Calculated properties

We ran r²SCAN on Mg4 O8 Si1 Sn1 (F-43m, no. 216) and found that its B0 is 166 GPa. When Ti3Mo5 (C2/m) is calculated with EAM (force field), the B0 is 186 GPa. We ran MACE-MPA-0 (machine-learned potential) on Ge4 Si3 Ta1 (P-4m2, no. 115) and found that its B0 is 67 GPa. We ran PBEsol on As1 In2 Sb1 (P-4m2, no. 115) and found that its B0 is 49 GPa. When B2 RuZr is calculated with PBEsol, the B0 is 199 GPa. Measurements on NiO (R-3m) find a bulk modulus of 170.99 GPa (trigonal, single crystal, 296 K, isothermal, Hill average, ultrasonic pulse). When NiO (R-3m) is calculated with PBE+U, the B0 is 191 GPa. When MgCd2 (Fd-3m) is calculated with r²SCAN, the B0 is 57 GPa. When isoferroplatinum (FePt3) is calculated with PET-OMat-S (machine-learned potential) (remark: not the ground state), the B0 is 205 GPa. We ran PBE on KBiHf2O6 (P4/mmm) and found that its B0 is 162 GPa. When LaN (Fm-3m) is measured, the bulk modulus is 135 GPa (rocksalt (B1), powder, 300 K, high-pressure XRD). When rock-salt LaN is calculated with MACE-MPA-0 (machine-learned potential), the B0 is 124 GPa. When C6 Ge1 Si5 (P3m1, no. 156) is calculated with GFN1-xTB (tight binding), the B0 is 198 GPa. When Au2 Li4 Pb1 Sn1 (R3m, no. 160) is calculated with PET-OMAD-S (machine-learned potential), the B0 is 58 GPa. We ran PBE on In1 O3 Y1 (R32, no. 155) and found that its B0 is 143 GPa. Measurements on GeSe (Pnma) find a bulk modulus of 37.9 GPa. We ran PBE on cubic GeSe and found that its B0 is 57 GPa. We ran SevenNet-l3i5 (machine-learned potential) on Hf3 Nb1 O8 (Amm2, no. 38) and found that its B0 is 167 GPa. We ran r²SCAN on Ca1 Ge1 Mg1 (F-43m, no. 216) and found that its B0 is 45 GPa. Experiment gives unstrained B2 Cr1 (P6/mmm) a bulk modulus of 240.2 GPa (single crystal, 300 K, rectangular parallelepiped resonance). When B2 Cr1 (P6_3/mmc, no. 194) (at the lattice parameters of WB2) is calculated with MACE-MPA-0 (machine-learned potential), the B0 is 81 GPa. When Cr1 Li1 S2 (C2/m, no. 12) is calculated with PET-OMat-S (machine-learned potential), the B0 is 60 GPa. We ran PET-OMat-S (machine-learned potential) on Mg1 Pb2 Se1 Te2 (P-3m1, no. 164) and found that its B0 is 42 GPa. When Hg4 S1 Se1 Te2 (P-42m, no. 111) is calculated with Stillinger-Weber (force field), the B0 is 49 GPa. We ran PBEsol on Bi1 O3 Sc1 (R3c, no. 161) (at 5 GPa) and found that its B0 is 141 GPa. When Al2 Co1 Cu1 (I4/mmm, no. 139) is calculated with PET-OMat-S (machine-learned potential), the B0 is 144 GPa. We ran PET-OMat-S (machine-learned potential) on Al3 Ni1 Rh1 Ru1 (P4mm, no. 99) and found that its B0 is 179 GPa. We ran PBEsol on As1 Cu3 (Pm-3m, no. 221) (remark: doubtful) and found that its B0 is 142 GPa.